Compound  Space group  Case  Functional  Result  experiment
Li$_2$Ca$_2$MgO$_4$  R-3m  -  DFT-r2SCAN  formation energy from the elements -2.57 eV/atom  -
NaBa3AgTe3  Pm-3m  -  DFT-HSE06  calculated minimum direct energy gap 1.61 eV  -
MnFeAsTe  Pmm2  -  r2SCAN+rVV10  magnetic moment 0.00 μB per atom  -
TaFe$_2$  P6$_3$/mmc  -  DFT-r2SCAN  ρ 12.00 g/cm³; energy above the lowest-energy combination of other phases -9 meV per atom; cohesive energy per atom 5.85 eV/atom; density of states at the Fermi level 0.84 per eV per atom  -
LiCoSbO4  Imma  -  r2SCAN+U  formation energy from the elements -1.71 eV/atom  -
LiBrF$_6$  Fm-3m  -  DFT-r2SCAN  incompressibility 31 GPa  -
SrCO$_3$  R3m  -  DFT-r2SCAN  calculated minimum direct energy gap 5.32 eV  -
Fe$_4$Cr$_2$O$_9$  Cm  -  r2SCAN+U  ρ 4.99 g/cm³  -
CsCrF$_3$  I4/mcm  -  r2SCAN+rVV10  maximum local magnetic moment 3.06 μ_B; magnetisation μ$_{0M}$ 0.00 T; energetic preference for ferromagnetism over the lowest-lying alternative ordering -9 meV per magnetic atom  -
CaAu$_2$ZnSi  P4/nmm  -  DFT-r2SCAN  formation energy from the elements -0.53 eV/atom  -
CsCu$_2$Cl$_3$  Cmcm  -  HSEsol  calculated bandgap 3.57 eV  CsCu2Cl3 (Cmcm): optical gap 4.33 eV (film, 90 K, optical absorption)
CeNiC$_2$  Cc  nonmagnetic calculation  DFT-r2SCAN  volume 12.8 Å3/atom  -